Crystal	Space group	System	experiment	Functional	Remark	Result
MgBe$_{3}$SeTe$_{3}$	Amm2	-	-	PBEsol	-	average volume per atom 23.5 Å3/atom
NbCo2Al6	Fmmm	-	-	PBEsol	-	enthalpy of formation -0.26 eV/atom
ordered Rb$_{0.5}$K$_{2.5}$As	P3m1	-	-	MACE-MPA-0 (machine-learned potential)	-	VRH shear modulus G 8.10 GPa; VRH-averaged elastic modulus E 20.58 GPa; C$_{11}$ 30.43 GPa; C$_{12}$ 14.58 GPa; C$_{13}$ 5.47 GPa; C$_{33}$ 25.34 GPa
Y$_{2}$CoTiO$_{6}$	R$\bar{3}$	-	-	PET-OMat-S (machine-learned potential)	-	incompressibility 118 GPa
1T''-niobium ditelluride	-	+1.5% uniaxial strain along [010]	-	PBEsol	-	density of states within about 0.2 eV of the Fermi energy 0.409 states/eV per atom; strain-induced change in total energy 1.533 meV per atom; uniaxial tensile stress (negative in compression) 1.382 GPa
NbHf$_{2}$Te$_{3}$SSe$_{2}$	Cm	-	-	rVV10	-	density of states within about 0.2 eV of the Fermi energy 0.479 states/eV per atom; VRH shear modulus G 19.54 GPa; VRH-averaged elastic modulus E 48.83 GPa; VRH Poisson's ratio 0.250
cesium hexafluoroscandate	Fm$\bar{3}$m	-	-	PBEsol	-	average volume per atom 21.9 Å3/atom
MgC2	P42/mnm	-	-	HSEsol	-	theoretical smallest valence-to-conduction band gap at the same k-point 3.840 eV
La$_{4}$PdAg$_{3}$	Pmm2	-	-	TASK	-	density of states within about 0.2 eV of the Fermi energy 0.742 states/eV per atom
Pd$_{5}$Sn	C2/m	-	-	PBEsol	-	average volume per atom 15.3 Å3/atom
MgMoN2	R-3m	on the lattice of MgTiN2	-	r2SCAN	-	density of states within about 0.2 eV of the Fermi energy 0.317 states/eV per atom; Fermi velocity averaged over the Fermi surface 4.024 10⁵ m/s; VRH shear modulus G 159.3 GPa; VRH-averaged elastic modulus E 395.2 GPa; C$_{11}$ 471.0 GPa; C$_{12}$ 112.6 GPa
La$_{3}$CuGeS$_{7}$	P6$_{3}$	-	volume 22.41 Å³/atom (296 K, diffraction)	PET-OMat-S (machine-learned potential)	-	average volume per atom 23.0 Å3/atom
ordered Zr$_{0.5}$Ti$_{0.5}$Si$_{0.75}$Ge$_{0.25}$Te	Pm	-	-	r2SCAN	doubtful: it includes the strain energy of another functional's geometry	energy relative to the Fmm2 ordering 3.300 meV per atom
Hf$_{4}$Ru$_{5}$Li	P4/mmm	-	-	r2SCAN	-	C$_{44}$ 45.26 GPa; VRH Poisson's ratio 0.315; polycrystalline longitudinal sound velocity 4.654 km/s; shear sound speed (polycrystalline) 2.418 km/s; Debye temperature Θ$_{D}$ from the average sound velocity 319.5 K
Lu$_{3}$CP	Cmcm	-	-	HSE06	-	theoretical band gap 0.00 eV
MgZnSe2	R3m	+1.6% biaxial strain in the (10-10) plane	-	PBEsol	-	hole eff. mass (directional harmonic avg.) 0.328 m_e; strain-induced change in total energy 3.410 meV per atom; direction-averaged in-plane stress σ$_{ip}$ (positive for tension) 1.400 GPa
ordered Sn$_{0.5}$Ge$_{3.5}$C	I$\bar{4}$m2	+1.5% uniaxial strain along [100]	-	r2SCAN	-	strain-induced change in total energy 1.172 meV per atom; uniaxial tensile stress (negative in compression) 1.268 GPa
Pd2P	Cmc21	-	-	MACE-MPA-0 (machine-learned potential)	without LO-TO splitting	highest Γ-point phonon frequency 352 cm⁻¹
IrRu	P$\bar{3}$m1	-	-	MS-PBEl	-	density of states within about 0.2 eV of the Fermi energy 0.928 states/eV per atom
HfBi	P2$_{1}$3	-	-	PET-OMAD-S (machine-learned potential)	-	VRH shear modulus G 32.68 GPa; VRH-averaged elastic modulus E 88.42 GPa; C$_{11}$ 181.3 GPa; C$_{12}$ 59.44 GPa; C$_{44}$ 20.96 GPa; VRH Poisson's ratio 0.353
D023 MnPd$_{3}$	I4/mmm	-	volume 14.83 Å³/atom (diffraction)	PBEsol	not the ground state	average volume per atom 14.4 Å3/atom
Ru$_{2}$Ni$_{3}$Al$_{3}$Si$_{2}$	Amm2	-	-	PET-MAD-S 1.6 (machine-learned potential)	-	average volume per atom 12.0 Å3/atom
CsKReBr$_{6}$	F$\bar{4}$3m	-	-	PBEsol+SOC	not the ground state	hole eff. mass (directional harmonic avg.) 2.728 m_e; highest spin magnetic moment among all atomic sites 2.162 μB; largest single-atom μ$_{orb}$ (magnitude) 0.022 μB
Ag$_{4}$Sn$_{2}$BiSb	F222	-	-	PBEsol	-	average volume per atom 23.3 Å3/atom